Benchmark for Dy2Te4SO14 (P-1)

### Volume
| source | value | notes |
|---|---|---|
| HSE06+D3 | 13.86 Å³/atom | calculated |
| r²SCAN | 14.4 Å³/atom | calculated |
| expt. | 14.26 Å³/atom | 100 K, diffraction |